Within PET-MAD-S 1.6 (machine-learned potential), orthorhombic ordered Ta0.4Nb0.6N [#38] is found to have a formation enthalpy of -1.37 eV atom⁻¹. A nanosheet of hexagonal InS (indium(II) sulfide) [#194] (number of layers: 4) was studied in LDA, where its electron affinity (EA) equals 5.19 eV. Within HSE06@PBE, a nanosheet of orthorhombic PbBr2 (plumbous bromide) [#64] (number of layers: 3) is found to have a theoretical smallest direct gap of 3.520 eV. Experiment gives bulk PbBr2 (Pnma) a band gap of 4.1 eV (8 K, two-photon excitation spectroscopy). the B20 manganese silicide (001) surface (thickness t = 9.0 Å) was studied in GGA-PBEsol, where its electronic density of states near the Fermi level (within about 0.2 eV) equals 0.572 states/eV per atom, its spin polarisation near the Fermi level equals -36.07 % and its maximum site-projected spin moment equals 2.634 Bohr magnetons. beta-indium(II) selenide [#194] was studied in PET-OMat-S+D3(BJ) (machine-learned potential), where its formation enthalpy equals -0.49 eV atom⁻¹. In the lab, InSe (phase not stated) shows a formation enthalpy of -28 kcal/mol (298 K). Within rev-vdW-DF2, tetragonal ordered Sn0.5Si0.5C [#122] (remark: doubtful: it includes the strain energy of another functional's geometry) is found to have a formation enthalpy of 0.32 eV atom⁻¹. Within r²SCAN, the hexagonal PdNi (11-20) surface [#187] (thickness t = 8.0 Å) is found to have a magnetic moment of 0.63 μB per atom. Within GGA-PBEsol, tetragonal LiSc [#123] (remark: doubtful: the cell and its end members may not have kept one structure) is found to have a mixing energy relative to Sc and Li in the Fm-3m structure of 237.9 meV atom⁻¹. Within GGA-PBE, a neutral Au-on-Cu antisite in YAuCu4 [F-43m] (24-atom cell) is found to have an electronic density of states near the Fermi level (within about 0.4 eV) of 0.481 states/eV per atom. Within rVV10, a neutral Li interstitial in WMoSe4 [P-6m2] (24-atom cell) is found to have a maximum displacement of a host atom from its unrelaxed position of 0.089 Å. the hexagonal ScNb (11-20) surface [#187] (thickness t = 9.2 Å) was studied in PBEsol+SOC, where its work function equals 3.15 eV. Within GGA-PBEsol, cubic TiSi3C4 [#215] is found to have a relative permittivity ε_r (electronic contribution, averaged over directions) of 10.62, a static refractive index n(0) averaged over directions of 3.259 and a double refraction (n_e − n_o) of 0.000. Within PBE0@PBE, the neutral B self-interstitial in monoclinic Na3BN2 [#14] (supercell size: 24 atoms) is found to have a theoretical energy gap between occupied and unoccupied states of 2.246 eV, a net spin magnetisation per cell of 1 Bohr magnetons and a maximum site-projected spin moment of 0.082 Bohr magnetons. Within PET-MAD-S 1.6 (machine-learned potential), hexagonal CuAl2SiN4 [#187] is found to have a bulk elastic modulus of 206 GPa. Within GGA-PBE, the (110) surface of Heusler Ni2MnSn [Fm-3m] (8.6 Å film) is found to have a work function of 4.40 eV. Within LDA, PdAs2 [C2/c] is found to have a m_e* of 0.20 m_e.